[r²SCAN] trigonal CsMg6Ti11Cd3ZnB30 (P31m): average surface energy γ_avg of the Wulff particle = 0.62 J/m², proportion of the equilibrium particle surface occupied by the dominant facet type = 81 %, particle flatness (Wulff model) = 8.26, Wulff shape elongation = 1, sphericity of the Wulff shape = 0.49
[r²SCAN] cubic Bi3Ga5O12 (Ia-3d): theoretical band-gap energy = 3.65 eV
[r²SCAN+rVV10] orthorhombic cadmium(II) telluride (Pnnm): atomic volume = 34.9 Å³ per atom; vs measured: CdTe (F-43m): volume = 34.01 Å³/atom (diffraction)
[r²SCAN] orthorhombic LiAl7Ta16O48 (Fmmm): shear modulus G = 122 GPa, elastic modulus = 312 GPa
[r²SCAN] monoclinic Mg17AlTe18 (P2/m): density = 3.70 g/cm^3, energy above the convex hull of competing phases = 36 meV per atom, cohesive energy (E_coh) = 3.04 eV atom⁻¹
[HSE06] Ba4Pb3TiO12 (Im-3m): theoretical band-gap energy = 1.56 eV
[r²SCAN] tetragonal CsRh8Sb5 (P4/mmm): shear modulus G = 36 GPa, elastic modulus = 92 GPa
[HSE06] orthorhombic KCuS (Pnma): theoretical band-gap energy = 2.94 eV
[r²SCAN+rVV10] trigonal Bi16Te23 (P-3m1): E_form = -0.24 eV atom⁻¹
[r²SCAN+U] triclinic CaY6Mn5O18 (P1): density = 5.44 g/cm^3, energy above the convex hull of competing phases = 33 meV per atom
[r²SCAN+rVV10] MoSeBr (F-43m): density = 6.44 g/cm^3, energy above the convex hull of competing phases = 11 meV per atom, cohesive energy (E_coh) = 4.15 eV atom⁻¹
[r²SCAN] orthorhombic BeSiAs2 (Pna21), (110) surface: IP = 5.20 eV
[PBEsol] orthorhombic Ti3NbN5 (Cmcm): bulk modulus K = 265 GPa
[r²SCAN+rVV10] trigonal HgZn7S8 (P3m1): density = 4.73 g/cm^3, energy above the convex hull of competing phases = 18 meV per atom, cohesive energy (E_coh) = 3.19 eV atom⁻¹
[r²SCAN+rVV10] tetragonal CaAu3Ga4 (P4/mmm), (111) surface (remark: perhaps lowered by a distortion): surface energy per unit area = 1.02 J/m²
[the study of adsorption in BEEF-vdW (on RPBE's structures)] 1T-VSe2 (P-3m1), (0001) surface, slab: large: BEEF-vdW ensemble uncertainty in the O adsorption energy = 0.46 eV, BEEF-vdW ensemble spread in ΔE_ads(OOH) = 0.29 eV, standard deviation of E_ads(O) − E_ads(OOH) over the BEEF-vdW ensemble = 0.46 eV